{"compound": "Sn4CrC5", "space_group": "P3m1, No. 156", "method": "PBEsol+DMFT", "largest lasting moment of a d shell in the paramagnet [μB]": 2.073, "largest instantaneous moment of a d shell [μB]": 2.613}
{"compound": "Pd6GaTe", "space_group": "P4/mmm, No. 123", "method": "hybrid DFT (HSE06)", "bulk modulus [GPa]": 159}
{"compound": "Hf4BP3", "space_group": "Pm-3m, No. 221", "method": "HSE12s", "density of states within about 0.2 eV of the Fermi level [states/eV per atom]": 0.234}
{"compound": "gallium dichloride (GaCl2)", "space_group": "Cm, No. 8", "method": "hybrid DFT (HSE06)", "remark": "doubtful", "mean electron effective mass [electron masses]": 1.26}
{"compound": "SiAsS3", "space_group": "C2/m, No. 12", "method": "DFT (LDA)", "volume [Å³ per atom]": 21.0}
{"compound": "CdZnTe2", "space_group": "P4/mmm", "method": "N12", "theoretical band gap [eV]": 0.00}
{"compound": "ScGeSbSe4", "space_group": "R3m, No. 160", "system": "+0.8% biaxial strain in the (0001) plane", "method": "DFT (LDA)", "density of states within about 0.2 eV of the Fermi level [states/eV per atom]": 0.082, "energy relative to the unstrained cell [meV/atom]": 0.848, "mean in-plane stress, positive in tension [GPa]": 0.812}
{"compound": "GaCuBeSe3", "space_group": "Cc, No. 9", "method": "GLLB-SC", "hole mass (harmonic mean over directions) [m_e]": 0.410}
{"compound": "Zn4AuY", "space_group": "F-43m, No. 216", "method": "DFT (r2SCAN)", "density of states within about 0.2 eV of the Fermi level [states/eV per atom]": 0.487}
{"compound": "TlRhS2", "space_group": "R3m", "method": "BEEF-vdW", "bulk modulus [GPa]": 62}
{"compound": "NdAuO2", "space_group": "R-3m, No. 166", "method": "PBEsol+SOC", "net magnetic moment [μB per atom]": 0.71}
{"compound": "Sn4Au4SrBa", "space_group": "P4mm, No. 99", "method": "DFT (LDA)", "remark": "doubtful: the k-mesh, or the interpolation on it, may be too coarse", "density of states within about 0.2 eV of the Fermi level [states/eV per atom]": 0.455}
{"compound": "Cu2SrO3", "space_group": "Cmmm, No. 65", "system": "+1.5% uniaxial strain along [001]", "method": "DFT (r2SCAN)", "lattice constant a [Å]": 3.929, "lattice constant b [Å]": 11.48, "lattice constant c [Å]": 3.568, "density [g/cm³]": 5.419, "mean distance to the nearest neighbour [Å]": 2.021, "shortest distance from Cu to its first shell of neighbours [Å]": 1.896, "experiment": "Cu2SrO3 (Cmmm): a = 3.93 Å (290 K, powder X-ray diffraction, on the paper's own axes)"}
{"compound": "NbGaSr2O6", "space_group": "I4/m, No. 87", "method": "DFT-PBEsol", "shear modulus (Hill average) [GPa]": 58.44, "Young's modulus (Hill average) [GPa]": 157.4, "elastic constant C11 [GPa]": 288.4, "elastic constant C12 [GPa]": 88.38, "elastic constant C13 [GPa]": 125.3}
{"compound": "ReSnNb2Se8", "space_group": "Cm, No. 8", "method": "r2SCAN+rVV10", "remark": "doubtful: the average over energy may be far from the value at the Fermi level itself, and can even change the other way", "density of states within about 0.4 eV of the Fermi level [states/eV per atom]": 0.329}
{"compound": "ferroelectric orthorhombic zirconium dioxide", "system": "+4.5% shear strain between [010] and [100]", "method": "BLYP", "remark": "doubtful", "mean electron effective mass [electron masses]": 1.86}
{"compound": "B2SbAs", "space_group": "Cm, No. 8", "system": "+2% uniaxial strain along [100]", "method": "WC", "mean electron effective mass [electron masses]": 0.29}
{"compound": "Sn2PtS6", "space_group": "C2/m", "system": "-1.5% biaxial strain in the (001) plane, other dimensions held", "method": "HSE06+D3", "theoretical band gap [eV]": 2.26}
{"compound": "MnLi2Br5", "space_group": "Cm, No. 8", "method": "PBEsol+DMFT", "theoretical band gap [eV]": 0.89}
{"compound": "Al2InGaN4", "space_group": "C2/m, No. 12", "method": "DFT (r2SCAN)", "volume [Å³ per atom]": 9.7}
{"compound": "C16H4F10N4", "space_group": "P-1, No. 2", "system": "at 4 GPa", "method": "HSE06+D3(BJ)", "mean electron effective mass [electron masses]": 2.04}
{"compound": "Al4Pt2Cr", "space_group": "R-3m, No. 166", "method": "mBEEF", "density of states within about 0.4 eV of the Fermi level [states/eV per atom]": 0.186, "largest spin moment on one atom [μB]": 3.276}
{"compound": "Gd2C", "space_group": "R-3m", "method": "DFT-PBEsol", "density of states within about 0.2 eV of the Fermi level [states/eV per atom]": 0.680, "mean Fermi velocity [10⁵ m/s]": 2.829, "spin polarisation near the Fermi level [%]": 1.89, "shear modulus (Hill average) [GPa]": 24.23, "Young's modulus (Hill average) [GPa]": 62.85, "elastic constant C11 [GPa]": 132.0}
{"compound": "C5H10N2O5", "space_group": "C2/c, No. 15", "system": "at 1 GPa", "method": "vdW-DF2", "remark": "doubtful", "hole mass (harmonic mean over directions) [m_e]": 7.620}